Simulation summary

AgMg(SeO3)2 (space group C2/m); r²SCAN; linear pressure coefficient of E_g: 9.5 meV/GPa; computed slope of E_g versus the natural logarithm of volume: -0.39 eV; computed V(∂E_g^dir/∂V): -0.37 eV; slope of ln(magnetic moment) vs. ln(volume): -0.10; bulk modulus (K): 41.0 GPa
Ag₃AsSe₄ (space group Pmn2₁); r²SCAN+rVV10; linear pressure coefficient of E_g: 22.5 meV/GPa; computed slope of E_g versus the natural logarithm of volume: -0.97 eV; computed V(∂E_g^dir/∂V): -2.52 eV; bulk modulus (K): 43.1 GPa
Sr₅BaTe₆ (space group C2/m); r²SCAN+rVV10; linear pressure coefficient of E_g: -68.1 meV/GPa; computed slope of E_g versus the natural logarithm of volume: 2.44 eV; computed V(∂E_g^dir/∂V): 1.59 eV; bulk modulus (K): 35.8 GPa
Cs2Al2Sb2O7 (space group P-3m1); r²SCAN; linear pressure coefficient of E_g: -29.0 meV/GPa; computed slope of E_g versus the natural logarithm of volume: 1.09 eV; computed V(∂E_g^dir/∂V): 0.78 eV; bulk modulus (K): 37.7 GPa
Ca₂ZnB₂O₆ (space group C2/m); r²SCAN; linear pressure coefficient of E_g: 42.0 meV/GPa; computed slope of E_g versus the natural logarithm of volume: -5.17 eV; computed V(∂E_g^dir/∂V): -5.22 eV; bulk modulus (K): 123 GPa
AuRhF6 (space group R-3); r²SCAN; linear pressure coefficient of E_g: 22.9 meV/GPa; computed slope of E_g versus the natural logarithm of volume: -1.02 eV; computed V(∂E_g^dir/∂V): -1.02 eV; slope of ln(magnetic moment) vs. ln(volume): 0.02; bulk modulus (K): 44.7 GPa
TbBa₂SbO₆ (space group Fm-3m); r²SCAN (remark: 4f levels left out); linear pressure coefficient of E_g: 80.7 meV/GPa; computed slope of E_g versus the natural logarithm of volume: -11.7 eV; computed V(∂E_g^dir/∂V): -11.7 eV; bulk modulus (K): 145 GPa
Gd₂CF₂ (space group P-3m1); r²SCAN; linear pressure coefficient of E_g: -4.3 meV/GPa; computed slope of E_g versus the natural logarithm of volume: 0.51 eV; computed V(∂E_g^dir/∂V): 0.25 eV; slope of ln(magnetic moment) vs. ln(volume): 0.02; bulk modulus (K): 119 GPa
TmN (thulium mononitride) (space group Fm-3m); r²SCAN (remark: 4f levels left out); linear pressure coefficient of E_g: -12.2 meV/GPa; computed slope of E_g versus the natural logarithm of volume: 2.31 eV; computed V(∂E_g^dir/∂V): 3.05 eV; bulk modulus (K): 188 GPa
wurtzite gallium mononitride; r²SCAN; linear pressure coefficient of E_g: 35.3 meV/GPa; computed slope of E_g versus the natural logarithm of volume: -6.95 eV; computed V(∂E_g^dir/∂V): -6.95 eV; bulk modulus (K): 197 GPa [experimental value: pressure slope of the gap 40 meV/GPa (approximate value), bulk modulus 188 GPa (hexagonal)]
TaSbF₁₀ (space group P-1); r²SCAN+rVV10; linear pressure coefficient of E_g: -50.0 meV/GPa; computed slope of E_g versus the natural logarithm of volume: 0.79 eV; computed V(∂E_g^dir/∂V): 0.82 eV; bulk modulus (K): 15.8 GPa
TaRbB₂O₆ (space group Pmn2₁); r²SCAN; linear pressure coefficient of E_g: 38.6 meV/GPa; computed slope of E_g versus the natural logarithm of volume: -2.05 eV; computed V(∂E_g^dir/∂V): -1.88 eV; bulk modulus (K): 53.2 GPa
Ca₂Sr₂SbAsO (space group I4mm); r²SCAN+rVV10; linear pressure coefficient of E_g: -36.4 meV/GPa; computed slope of E_g versus the natural logarithm of volume: 1.94 eV; computed V(∂E_g^dir/∂V): 2.06 eV; bulk modulus (K): 53.3 GPa
ScCoSr₃O₆ (space group R-3c); r²SCAN+U; linear pressure coefficient of E_g: 6.6 meV/GPa; computed slope of E_g versus the natural logarithm of volume: -0.85 eV; computed V(∂E_g^dir/∂V): -1.07 eV; bulk modulus (K): 130 GPa
Ag2Nb2(P2O7)3 (space group P63/m); r²SCAN; linear pressure coefficient of E_g: 2.7 meV/GPa; computed slope of E_g versus the natural logarithm of volume: -0.07 eV; computed V(∂E_g^dir/∂V): -0.06 eV; bulk modulus (K): 27.7 GPa
ordered inverse spinel dizinc stannate (space group P4₁22); r²SCAN; linear pressure coefficient of E_g: 25.4 meV/GPa; computed slope of E_g versus the natural logarithm of volume: -4.18 eV; computed V(∂E_g^dir/∂V): -4.21 eV; bulk modulus (K): 165 GPa [experimental value: Zn2SnO4 (inverse cubic spinel, Fd-3m): bulk modulus 150 GPa (300 K, high-pressure synchrotron powder XRD)]
GaNiDy₃Se₇ (space group P6₃); r²SCAN (remark: 4f levels left out; 4f moments left out); linear pressure coefficient of E_g: -27.2 meV/GPa; computed slope of E_g versus the natural logarithm of volume: 1.57 eV; computed V(∂E_g^dir/∂V): 1.13 eV; slope of ln(magnetic moment) vs. ln(volume): 0.15; bulk modulus (K): 57.7 GPa
InYSe₃ (space group R3m); r²SCAN+rVV10; linear pressure coefficient of E_g: 117 meV/GPa; computed slope of E_g versus the natural logarithm of volume: -4.07 eV; computed V(∂E_g^dir/∂V): -4.07 eV; bulk modulus (K): 34.7 GPa
SnCuYSe₃ (space group P2₁/m); r²SCAN+rVV10; linear pressure coefficient of E_g: -26.1 meV/GPa; computed slope of E_g versus the natural logarithm of volume: 1.46 eV; computed V(∂E_g^dir/∂V): 0.58 eV; bulk modulus (K): 56.0 GPa
GaGeS₃ (space group C2/m); r²SCAN+rVV10; linear pressure coefficient of E_g: 4.5 meV/GPa; computed slope of E_g versus the natural logarithm of volume: -0.09 eV; computed V(∂E_g^dir/∂V): 0.02 eV; bulk modulus (K): 20.0 GPa
Co3Se4O10Cl2 (space group C2/m); r²SCAN+U; linear pressure coefficient of E_g: -38.9 meV/GPa; computed slope of E_g versus the natural logarithm of volume: 1.58 eV; computed V(∂E_g^dir/∂V): 0.65 eV; slope of ln(magnetic moment) vs. ln(volume): 0.03; bulk modulus (K): 40.6 GPa
Al₈FeMg₃Si₁₀O₃₆ (space group C2); r²SCAN+U; linear pressure coefficient of E_g: -0.4 meV/GPa; computed slope of E_g versus the natural logarithm of volume: 0.06 eV; computed V(∂E_g^dir/∂V): 0.04 eV; slope of ln(magnetic moment) vs. ln(volume): -0.03; bulk modulus (K): 133 GPa
SrV2O(PO4)2 (space group Pnma); r²SCAN+U; linear pressure coefficient of E_g: 6.7 meV/GPa; computed slope of E_g versus the natural logarithm of volume: -0.62 eV; computed V(∂E_g^dir/∂V): -0.62 eV; slope of ln(magnetic moment) vs. ln(volume): 0.09; bulk modulus (K): 92.0 GPa
TiIn₂CaO₆ (space group R3); r²SCAN; linear pressure coefficient of E_g: 35.3 meV/GPa; computed slope of E_g versus the natural logarithm of volume: -5.72 eV; computed V(∂E_g^dir/∂V): -5.76 eV; bulk modulus (K): 162 GPa
CsIr(SO4)2 (space group C2/m); r²SCAN; linear pressure coefficient of E_g: 9.6 meV/GPa; computed slope of E_g versus the natural logarithm of volume: -0.32 eV; computed V(∂E_g^dir/∂V): -0.30 eV; bulk modulus (K): 33.6 GPa
C₂₀H₂₀I₂N₈ (space group P-1); r²SCAN+rVV10; linear pressure coefficient of E_g: -39.8 meV/GPa; computed slope of E_g versus the natural logarithm of volume: 0.44 eV; computed V(∂E_g^dir/∂V): 1.00 eV; bulk modulus (K): 11.0 GPa
KMnCO₃F (space group P-6c2); r²SCAN+U; linear pressure coefficient of E_g: 1.6 meV/GPa; computed slope of E_g versus the natural logarithm of volume: -0.08 eV; computed V(∂E_g^dir/∂V): -0.35 eV; slope of ln(magnetic moment) vs. ln(volume): 0.05; bulk modulus (K): 51.9 GPa
AlFeY₂O₆ (space group P2₁/c); r²SCAN+U; linear pressure coefficient of E_g: -0.3 meV/GPa; computed slope of E_g versus the natural logarithm of volume: 0.06 eV; computed V(∂E_g^dir/∂V): 0.06 eV; slope of ln(magnetic moment) vs. ln(volume): 0.03; bulk modulus (K): 203 GPa
C₂H₅N₄Cl (space group P2₁); r²SCAN+rVV10; linear pressure coefficient of E_g: 0.4 meV/GPa; computed slope of E_g versus the natural logarithm of volume: -0.01 eV; computed V(∂E_g^dir/∂V): -0.01 eV; bulk modulus (K): 14.6 GPa
TaBi₂LaO₇ (space group Imma); r²SCAN; linear pressure coefficient of E_g: 7.9 meV/GPa; computed slope of E_g versus the natural logarithm of volume: -1.10 eV; computed V(∂E_g^dir/∂V): -0.54 eV; bulk modulus (K): 138 GPa
ScPSe₂S₂ (space group P-1); r²SCAN+rVV10; linear pressure coefficient of E_g: -89.0 meV/GPa; computed slope of E_g versus the natural logarithm of volume: 1.93 eV; computed V(∂E_g^dir/∂V): 2.26 eV; bulk modulus (K): 21.7 GPa
Al₃CuLa₄O₁₂ (space group Im-3m); r²SCAN; linear pressure coefficient of E_g: 10.1 meV/GPa; computed slope of E_g versus the natural logarithm of volume: -2.08 eV; slope of ln(magnetic moment) vs. ln(volume): 0.04; bulk modulus (K): 206 GPa